Within DFT (r2SCAN), the (010) surface of Ta2O5 (Cmmm) (19.3 Å film) (remark: doubtful: it includes the strain energy of another functional's geometry) is found to have a surface formation energy of 0.75 J/m^2.

Within PBE+D3(BJ), monoclinic SnVS4 (C2/m, monoclinic) is found to have a unit-cell parameter a of 12.50 Å, a cell parameter along the b axis of 3.451 Å, a lattice parameter c of 6.268 Å, a calculated density of 4.217 g/cm3, a mean nearest-neighbor separation of 2.408 Å and an angle between the a and c axes of the conventional cell of 119.8 °.

Within DFT-LDA, Pb3STe2 (I4/mmm) (remark: doubtful: the gap is so narrow that the bands may be inverted) is found to have an electron band mass of 0.15 m₀.

The (101) surface of CuO (P42/mmc) (7.7 Å film) was studied in PW91, where its density of states within about 0.2 eV of the Fermi energy equals 0.701 states/eV per atom.

Within DFT (r2SCAN), α-SnS (remark: doubtful: it includes the strain energy of another functional's geometry) is found to have a formation enthalpy of -0.49 eV/atom. Experimentally, it has a formation enthalpy of -24 kcal/mol (herzenbergite).

MnP-type PdSi (Pnma) was studied in DFT (PBEsol), where its volume equals 14.6 Å³ per atom. Measurements on it find a volume of 14.65 Å³/atom (diffraction).

Within DFT (PBEsol), P substituting for Si (site 1 of 3) in 6H-SiC (P63mc) (1 in 24) is found to have a computed largest eigenvalue gap in the neighborhood of the Fermi level of 1.512 eV and a computed HOMO-LUMO energy gap ΔEHL of 0.000 eV. Experiment gives undoped SiC (α (mainly 6H), P63mc) a band gap of 2.86 eV (298 K).

Within DFT (r2SCAN), O(N) (next to 1 Ge) in rhombohedral MgGeN2 (R3m, rhombohedral) (1-in-32 replacement) is found to have a computed largest eigenvalue gap in the neighborhood of the Fermi level of 0.411 eV and a computed HOMO-LUMO energy gap ΔEHL of 0.000 eV. When MgGeN2 (Pna21) is measured, the band gap is 4.28 eV (film, optical transmittance).

Within DFT-LDA, the (001) surface of rutile MgF2 (P42/mnm) (4.6 Å film) is found to have a surface formation energy of 1.43 J/m^2.

Within DFT (r2SCAN), a sheet of TaNb3S8 is found to have an E_vac − EF of 6.21 eV.

Within DFT (PBE), the (010) orthorhombic ordered PbSe0.5Te0.5 surface (Pmc21, orthorhombic) (22.6 Å thick) is found to have an ionisation energy of 3.44 eV.

A sheet of NbMoS4 (C2/m) (1 layer) was studied in PBE+D3(BJ), where its density of states within about 0.2 eV of the Fermi energy equals 0.490 states/eV per atom.

Within BLYP, the (001) beta-BiAsO4 surface (5.8 Å thick) (remark: doubtful: it includes the strain energy of another functional's geometry) is found to have a surface formation energy of 0.27 J/m^2.

Within PW91, Va(Sb) (q = 0) (next to 1 Al, 1 Ga and 2 In) in monoclinic AlGaIn4Sb6 (Pm, monoclinic) (24-atom supercell, referenced to the pure elements) (remark: doubtful: it includes the strain energy of another functional's geometry) is found to have a defect formation enthalpy ΔHf of 2.18 eV.

Within SevenNet-l3i5 (machine-learned potential), cubic ordered HgTe0.75Se0.25 (P-43m, cubic) is found to have a formation enthalpy of -0.17 eV/atom.

orthorhombic Al2Sc2ZnMgO8 (Imm2, orthorhombic) was studied in SevenNet-l3i5 (machine-learned potential), where its volume equals 11.0 Å³ per atom.

orthorhombic CrLuO3 was studied in PET-OMat-S (machine-learned potential) (remark: not the ground state), where its volume equals 11.0 Å³ per atom.

Br(S) in trigonal MoSTe (P-3m1, trigonal) (1-in-8 replacement) was studied in DFT-LDA (remark: doubtful), where its cell spin magnetic moment equals 0.023 μB and its largest on-site spin moment equals 0.006 μB.

Within MS2, rhombohedral Sn2CdZnO6 (R3, rhombohedral) is found to have a hole effective mass (harmonic mean over directions) of 2.512 m₀.

the (110) orthorhombic ZnTi2Si surface (Pmmm, orthorhombic) (4.5 Å thick) was studied in PET-MAD-S 1.6 (machine-learned potential), where its surface formation energy equals 1.78 J/m^2.

Within DFT-LDA, the (110) surface of L10 CoNi (P4/mmm) (8.6 Å film) is found to have an E_vac − EF of 4.90 eV.

orthorhombic Ti2N2O (Cmc21, orthorhombic) was studied in DFT (PBE), where its formation enthalpy equals -1.85 eV/atom.

Within HSE06+D3(BJ), the (100) orthorhombic ordered AlP0.2As0.8 surface (Imm2, orthorhombic) (4.0 Å thick) is found to have an ionisation energy of 6.20 eV.

P(S) (site 3 of 4) in trigonal ordered Hf0.5Zr0.5S2 (P-3m1, trigonal) (1-in-24 replacement) was studied in PBE+D3(BJ), where its computed HOMO-LUMO energy gap ΔEHL equals 0.000 eV.